DFT results

orthorhombic Al2CoLa [Cmmm, no. 65], +1% biaxial strain in the (001) plane by PBEsol → atomic volume 20 Å³/atom
rock-salt SnTe [Fm-3m, no. 225], -1% biaxial strain in the (110) plane by PBEsol → lowest zone-center optical phonon frequency (negative if imaginary) 30.16 1/cm
orthorhombic Al7Co4Ir [Pmmm, no. 47] by PBEsol (remark: doubtful: it includes the strain energy of another functional's geometry) → formation energy from the elements -0.3 eV/atom
fcc Al, started as R-3m by PET-MAD-S 1.6 (machine-learned potential) → atomic volume 16 Å³/atom; vs observed: volume 16.60 Å³/atom (diffraction)
tetragonal CrCu2SiO5 [P4/nmm, no. 129] by PBE+U → formation energy from the elements -1.9 eV/atom
rock-salt NbN by optB88-vdW → atomic volume 11 Å³/atom; vs observed: volume 10.47 Å³/atom (diffraction)
trigonal Zn3CdO4 [P3m1, no. 156], -1.5% biaxial strain in the (0001) plane by PBE → atomic volume 13 Å³/atom
MgTe [Fm-3m], +1% biaxial strain in the (001) plane by PBEsol → atomic volume 26 Å³/atom; vs observed: unstrained MgTe (P63mc): volume 32.42 Å³/atom (diffraction)
cubic RuTe2 [Pa-3, no. 205] by PBEsol → atomic volume 22 Å³/atom; vs observed: volume 21.75 Å³/atom (diffraction)
rhombohedral V3Al3N8 [R-3m, no. 166] by HSE06 → calculated Eg^dir 1.307 eV
rhombohedral NbKO3 [R3m, no. 160], -2.4% uniaxial strain along [11-20] by PET-OMAD-S (machine-learned potential) (remark: without LO-TO splitting) → highest-frequency Γ mode without LO–TO splitting 593 1/cm; vs observed: unstrained NbKO3 (R3m): highest zone-centre phonon 600 cm⁻¹ (A1(TO) frequency)
LaHF [F-43m], at 12 GPa by PBE → atomic volume 14 Å³/atom
tetragonal B2NAs [P-4m2, no. 115], -1% biaxial strain in the (110) plane by r2SCAN → perpendicular strain ε⊥ along the (110) normal 0.517 %
monoclinic CSi2N4 [P2_1/m, no. 11], +1% uniaxial strain along [010] by GFN1-xTB (tight binding) → calculated Eg^dir 3.617 eV
AlB2-type HfB2 [P6/mmm, no. 191] by PBEsol → atomic volume 10 Å³/atom; vs observed: volume 9.90 Å³/atom (diffraction)
orthorhombic In3PAs2 [Imm2, no. 44] by PET-OMat-S (machine-learned potential) (remark: without LO-TO splitting) → highest-frequency Γ mode without LO–TO splitting 292 1/cm
Ni2InGe [Fm-3m] by r2SCAN → near-Fermi-level density of states (DOS, window half-width ≈ 0.2 eV) 0.357 states/eV per atom, ⟨vF⟩ 6.850 10⁵ m/s
cubic NbTiCl6 [Fm-3m, no. 225], at 2 GPa by PBEsol → atomic volume 26 Å³/atom
tetragonal Ru9MoNb2 [P4/mmm, no. 123] by TPSS → near-Fermi-level density of states (DOS, window half-width ≈ 0.4 eV) 1.030 states/eV per atom
orthorhombic GeSiCSn [Pmn2_1, no. 31], +3% uniaxial strain along [100], other dimensions held by PBEsol → average nearest-neighbour interatomic distance 2.149 Å, shortest center-to-vertex distance in the Si coordination polyhedron 1.870 Å, distance from silicon to the furthest atom in its first coordination sphere 1.904 Å
cubic Be2Ge [Fm-3m, no. 225], +2.25% biaxial strain in the (110) plane, other dimensions held by PBEsol (remark: without LO-TO splitting) → highest-frequency Γ mode without LO–TO splitting 369 1/cm
rhombohedral Nb6MoN7 [R-3m, no. 166] by PBE → near-Fermi-level density of states (DOS, window half-width ≈ 0.4 eV) 0.515 states/eV per atom
Zr2SnSe6, sheet by PBE → ionization energy 5.9 eV
Y2ScInN4 [I-4m2], +1.5% biaxial strain in the (001) plane by PBE (remark: doubtful) → hole conductivity effective mass (directional harmonic mean) 0.374 mₑ
cubic NbTaK2O6 [Fm-3m, no. 225] by PBE → formation energy from the elements -2.6 eV/atom
3R-InSe, +0.75% uniaxial strain along [11-20] by PBE+D3(BJ) → atomic volume 29 Å³/atom
hcp Ir [P6_3/mmc, no. 194], +1% biaxial strain in the (0001) plane by r2SCAN → a-axis lattice constant 2.763 Å, c lattice constant 4.397 Å, mass density 21.96 g/cm3, average nearest-neighbour interatomic distance 2.716 Å, shortest center-to-vertex distance in the Ir coordination polyhedron 2.716 Å, distance from iridium to the furthest atom in its first coordination sphere 2.763 Å; vs observed: unstrained Ir (Fm-3m): density 22.5 g/cm³ (given as specific gravity)
trigonal RbCsI2 [P-3m1, no. 164] by MACE-MPA-0 (machine-learned potential) → atomic volume 57 Å³/atom
orthorhombic GaIn7 [Cmmm, no. 65] by PET-OMat-S (machine-learned potential) → formation energy from the elements 0.0 eV/atom
trigonal Mg2SSe [P3m1, no. 156], +1% uniaxial strain along [0001] by SevenNet-l3i5+D3(BJ) (machine-learned potential) → atomic volume 24 Å³/atom
rock-salt TiN [Fm-3m] by LDA → incompressibility 321 GPa; vs observed: bulk modulus 318 GPa (rock-salt)
orthorhombic Al3CuNiRh [Amm2, no. 38] by AM05 → near-Fermi-level density of states (DOS, window half-width ≈ 0.2 eV) 0.332 states/eV per atom